AgCu4Y (No. 216), on the lattice of YPd4Ag
functional: PET-OMat-S (machine-learned potential)
remark: without LO-TO splitting
top optical phonon: 176 cm⁻¹

PtSb2 (Fm-3m)
functional: GGA-PBEsol
remark: without LO-TO splitting
top optical phonon: 138 cm⁻¹
experimental value: PtSb2 (Pa-3): highest zone-centre phonon 202 cm⁻¹ (single crystal, 295 K, far-infrared reflectivity)

Rh2O3(II)-type In2O3, -1.5% biaxial strain in the (010) plane
functional: PBE0-1/3
remark: without LO-TO splitting
top optical phonon: 661 cm⁻¹
experimental value: unstrained In2O3 (cubic bixbyite, Ia-3): highest zone-centre phonon 636.2 cm⁻¹ (single crystal, 10 K, Raman spectroscopy)

Ba2CoAgC (P4/mmm)
functional: BLYP
remark: without LO-TO splitting
top optical phonon: 575 cm⁻¹

Nb3TiCN3 (P4mm)
functional: GGA-PBEsol
remark: without LO-TO splitting
top optical phonon: 623 cm⁻¹

Pb2SiGe3 (No. 156)
functional: HSE03
remark: without LO-TO splitting
top optical phonon: 320 cm⁻¹

BeTe (No. 216), -0.75% uniaxial strain along [110]
functional: GFN1-xTB (tight binding)
remark: without LO-TO splitting
top optical phonon: 634 cm⁻¹
experimental value: BeTe (F-43m): highest zone-centre phonon 461 cm⁻¹ (film, Raman scattering)

ZnHg3Te4 (Amm2)
functional: PET-OMat-S (machine-learned potential)
remark: without LO-TO splitting
top optical phonon: 149 cm⁻¹

CaBiAsO6 (P312), +1% biaxial strain in the (11-20) plane, other dimensions held
functional: GGA-PBEsol
remark: without LO-TO splitting
top optical phonon: 629 cm⁻¹

Al5P4Sb (R3m), -0.5% biaxial strain in the (0001) plane
functional: GGA-PBEsol
remark: without LO-TO splitting
top optical phonon: 443 cm⁻¹

PdFe4Zr (No. 216)
functional: GGA-PBEsol
remark: without LO-TO splitting
top optical phonon: 363 cm⁻¹

Pb3Sn2Si3 (No. 160)
functional: r²SCAN
remark: without LO-TO splitting
top optical phonon: 524 cm⁻¹

delta-GaSe, +2% uniaxial strain along [1-100]
functional: PET-OMat-S+D3(BJ) (machine-learned potential)
remark: without LO-TO splitting
top optical phonon: 297 cm⁻¹
experimental value: unstrained GaSe (ε, P-6m2): highest zone-centre phonon 307.8 cm⁻¹ (298 K, A1' mode, Raman)

Mg2RuIn (Imm2)
functional: GGA-PBEsol
remark: without LO-TO splitting
top optical phonon: 314 cm⁻¹

Zr2SSeTe2 (No. 156), -3% biaxial strain in the (0001) plane, other dimensions held
functional: rVV10
remark: without LO-TO splitting
top optical phonon: 298 cm⁻¹

Ag2AsS3 (No. 44), -4.5% biaxial strain in the (100) plane
functional: r²SCAN
remark: without LO-TO splitting
top optical phonon: 390 cm⁻¹

Zn2SnGeAs4 (I-4)
functional: GGA-PBEsol
remark: without LO-TO splitting
top optical phonon: 255 cm⁻¹

YPd (Cmcm), on the lattice of YNi
functional: GGA-PBEsol
remark: without LO-TO splitting
top optical phonon: 217 cm⁻¹

Pb2AlNbO6 (I4/m)
functional: SevenNet-l3i5 (machine-learned potential)
remark: without LO-TO splitting
top optical phonon: 782 cm⁻¹

VSiW (No. 107)
functional: r²SCAN
remark: doubtful: differences from other cells or methods may come from unequal k-meshes, smearings or other settings; without LO-TO splitting
top optical phonon: 359 cm⁻¹

ZnScY2 (No. 99)
functional: HSE
remark: without LO-TO splitting
top optical phonon: 183 cm⁻¹

ZrHfS3Te (No. 8), -1.5% biaxial strain in the (100) plane
functional: rVV10
remark: without LO-TO splitting
top optical phonon: 304 cm⁻¹

rock-salt TaC
functional: DFT-LDA
remark: without LO-TO splitting
top optical phonon: 568 cm⁻¹

SbBr3 (No. 2), at 4 GPa
functional: SevenNet-l3i5+D3(BJ) (machine-learned potential)
remark: without LO-TO splitting
top optical phonon: 194 cm⁻¹